TaNb6Mo2 [No. 12]
functional: r²SCAN
lattice parameter a: 10.41 Å
b-axis lattice constant: 3.252 Å
c: 9.845 Å
mass density: 9.854 g/cc
average nearest-neighbor distance ⟨d_NN⟩: 2.779 Å
angle between the a and c axes of the conventional cell: 109.8 degrees

double hexagonal close-packed iron(I) hydride
functional: r²SCAN
lattice parameter a: 2.631 Å
c: 9.106 Å
lab value: a = 2.679, c = 8.77 Å (polycrystal, 90 K, neutron diffraction)

Hg2OCl [P-1], Cd substituting for Hg (2-fold site), 1 in 16
functional: r²SCAN
lattice parameter a: 5.956 Å
b-axis lattice constant: 6.773 Å
c: 9.557 Å
average bond length at the dopant site (2 nearest neighbors): 2.105 Å
per-atom volume change ΔV/V_0: -0.296 %

AgSnCrSe3 [No. 63]
functional: PBEsol
lattice parameter a: 3.720 Å
b-axis lattice constant: 14.43 Å
c: 10.13 Å
mass density: 6.299 g/cc
average nearest-neighbor distance ⟨d_NN⟩: 2.552 Å
shortest interatomic distance d_min: 2.500 Å

MgTiIrRh [No. 216], platinum-for-rhodium substitution (Pt_Rh), 1 in every 8 substituted
functional: r²SCAN
lattice parameter a: 6.158 Å
average bond length at the dopant site (8 nearest neighbors): 2.687 Å
per-atom volume change ΔV/V_0: 0.435 %

Ruddlesden–Popper SRO327 [No. 68]
functional: r²SCAN
lattice parameter a: 5.525 Å
b-axis lattice constant: 20.62 Å
c: 5.525 Å
lab value: a = 3.888, c = 20.717 Å (on the paper's own axes)

PbCdSn2Se4 [No. 10], chlorine-for-selenium substitution (Cl_Se) (next to 1 Cd, 2 Pb and 3 Sn), 1 in every 16 substituted
functional: r²SCAN
remark: doubtful: the cells may differ in a second way, such as a distortion that only some of them made, so their differences needn't come from the stated change
lattice parameter a: 7.362 Å
b-axis lattice constant: 4.287 Å
c: 7.380 Å
average bond length at the dopant site (6 nearest neighbors): 3.115 Å
per-atom volume change ΔV/V_0: 2.076 %

Zr3Ta2C5 [C2/m]
functional: r²SCAN
lattice parameter a: 10.82 Å
b-axis lattice constant: 3.248 Å
c: 7.969 Å

CdAl2Te4 [No. 111]
functional: r²SCAN
lattice parameter a: 6.003 Å
c: 6.393 Å

V4Mo3 [No. 166], manganese-for-vanadium substitution (Mn_V) (site 1 of 2), 1 in every 16 substituted
functional: r²SCAN
lattice parameter a: 4.275 Å
c: 18.66 Å
average bond length at the dopant site (14 nearest neighbors): 2.789 Å
per-atom volume change ΔV/V_0: -0.647 %

MoOCl4 (molybdenum(VI) tetrachloride oxide) [No. 79], fluorine-for-oxygen substitution (F_O), 1 in every 4 substituted
functional: r²SCAN+D3(BJ)
lattice parameter a: 8.403 Å
c: 3.919 Å
average distance from the dopant site to its nearest neighbor: 2.057 Å
per-atom volume change ΔV/V_0: -1.185 %

Pt2CuGa [No. 123]
functional: r²SCAN
lattice parameter a: 3.967 Å
c: 3.557 Å
mass density: 15.53 g/cc
average nearest-neighbor distance ⟨d_NN⟩: 2.664 Å
mean bond length at the Ga site for 12-fold coordination: 2.711 Å

L12 TaCo3 [No. 221], tungsten-for-tantalum substitution (W_Ta), 1 in every 8 substituted
functional: r²SCAN
lattice parameter a: 3.595 Å
average bond length at the dopant site (12 nearest neighbors): 2.516 Å
per-atom volume change ΔV/V_0: -0.464 %

Zn4S3Te [No. 115], mercury-for-zinc substitution (Hg_Zn) (next to 4 S), 1 in every 16 substituted
functional: r²SCAN
lattice parameter a: 3.981 Å
c: 11.11 Å
average bond length at the dopant site (4 nearest neighbors): 2.544 Å
per-atom volume change ΔV/V_0: 1.739 %

RhAg2Zn3 [No. 123]
functional: r²SCAN
lattice parameter a: 2.983 Å
c: 9.980 Å
mass density: 9.624 g/cc
average nearest-neighbor distance ⟨d_NN⟩: 2.657 Å
mean bond length at the Ag site for 14-fold coordination: 2.908 Å

WRu3Si2 [No. 123], germanium-for-silicon substitution (Ge_Si), dopant: Ge, 12.5%
functional: r²SCAN
lattice parameter a: 2.876 Å
c: 9.572 Å
average bond length at the dopant site (8 nearest neighbors): 2.524 Å
per-atom volume change ΔV/V_0: 0.884 %

4H-zinc(II) sulfide, ruthenium-for-zinc substitution (Ru_Zn) (site 2 of 2), 1 in every 16 substituted
functional: r²SCAN
lattice parameter a: 3.801 Å
c: 12.52 Å
average bond length at the dopant site (4 nearest neighbors): 2.346 Å
per-atom volume change ΔV/V_0: 0.065 %

H4FeO2Br2 [No. 12], chromium-for-iron substitution (Cr_Fe), 1 in every 5 substituted
functional: r²SCAN
remark: doubtful: the run may have ended in a false, metastable or unconverged electronic or spin state
lattice parameter a: 7.829 Å
b-axis lattice constant: 8.742 Å
c: 3.794 Å
average bond length at the dopant site (2 nearest neighbors): 2.024 Å
per-atom volume change ΔV/V_0: -0.230 %

monoclinic zinc diarsenide
functional: r²SCAN
lattice parameter a: 9.266 Å
b-axis lattice constant: 7.700 Å
c: 8.025 Å
angle between the a and c axes of the conventional cell: 102.5 degrees
lab value: a = 9.287, b = 7.691, c = 8.01 Å (X-ray diffraction, on the paper's own axes)

Zn4Se3Te [Pmm2], Sb substituting for Te, 1 in 4
functional: r²SCAN+D3(BJ)
lattice parameter a: 4.045 Å
b-axis lattice constant: 8.219 Å
c: 5.660 Å
average bond length at the dopant site (4 nearest neighbors): 2.688 Å
per-atom volume change ΔV/V_0: -0.319 %

LaGa6Al [No. 123]
functional: r²SCAN
lattice parameter a: 4.666 Å
c: 7.335 Å

CsNi2F6 [No. 141]
functional: r²SCAN
lattice parameter a: 7.152 Å
c: 10.11 Å

HP-Bi2O3 [P31c], Sb substituting for Bi (3-fold site), 1 in 16
functional: r²SCAN
lattice parameter a: 7.801 Å
c: 6.070 Å
average bond length at the dopant site (3 nearest neighbors): 1.995 Å
per-atom volume change ΔV/V_0: -0.307 %

NbCuIn2 [No. 123]
functional: r²SCAN
lattice parameter a: 4.234 Å
c: 4.012 Å